Simulation summary

[HSE06] moissanite-6H (silicon carbide): atomic volume = 10.3 Å^3/atom; vs measured: volume = 10.36 Å³/atom (6-layer polytype, diffraction)
[r2SCAN] L12 TiNi3 in Pm-3m: atomic volume = 11.4 Å^3/atom; vs measured: TiNi3 (P63/mmc): volume = 11.67 Å³/atom (diffraction)
[PET-OMAD-S (machine-learned potential)] Mg4IrPtAl2 in P-6m2, -1% biaxial strain in the (0001) plane: atomic volume = 17.2 Å^3/atom
[optB88-vdW] HfTa3Nb2Ru6 in P4mm: atomic volume = 16.3 Å^3/atom